DFT results

## NiMg2KH8 [#164]
PBE results
formation energy from the elements: -0.13 eV atom⁻¹

## Al2Ga2IrRe [#22]
r²SCAN results
net magnetic moment μ: 0.00 Bohr magnetons per atom

## AgNdAs2 [#129]
r²SCAN results
density: 7.69 g/cm3
energy relative to the most stable decomposition products: 14 meV per atom
electronic density of states at the Fermi level N(EF): 0.21 per eV per atom

## Sc2Te [#129]
PBE results
net magnetic moment μ: 0.00 Bohr magnetons per atom

## CsOH·6H2O [#25]
r2SCAN+rVV10 results
formation energy from the elements: -1.13 eV atom⁻¹

## ZnLi2B2O5 [#8]
r²SCAN results
net magnetic moment μ: 0.00 Bohr magnetons per atom

## BaFe2O4 [Ama2]
PBE results
net magnetic moment μ: 0.00 Bohr magnetons per atom

## Sr2Fe3O6Cl [P-421m]
r²SCAN results
density: 3.50 g/cm3
energy relative to the most stable decomposition products: 45 meV per atom
cohesive energy of the solid: 5.20 eV atom⁻¹

## diiron trioxide [#62]
r2SCAN+U+rVV10 results
largest atom-resolved magnetic moment: 3.90 μB
spontaneous magnetization: 0.00 T
FM stabilisation energy against the most favourable competing order: -260 meV per magnetic atom
lab value: Fe2O3 (α, corundum, R-3c): ordered moment 5 μB (for Fe, approximate, neutron diffraction); Fe2O3 (γ, cubic spinel structure, Fd-3m): saturation magnetisation 0.503 T (powder)

## Rb2NaTlF6 [Fm-3m]
r²SCAN results
density: 5.01 g/cm3
energy relative to the most stable decomposition products: -41 meV per atom
cohesive energy of the solid: 3.67 eV atom⁻¹

## TeO2 [Pnma]
r²SCAN results
V/N: 13.9 Å3/atom
lab value: TeO2 (P41212): volume 14.66 Å³/atom (diffraction)

## SrLuO4B [#62]
r²SCAN results
calculated band gap Eg: 4.71 eV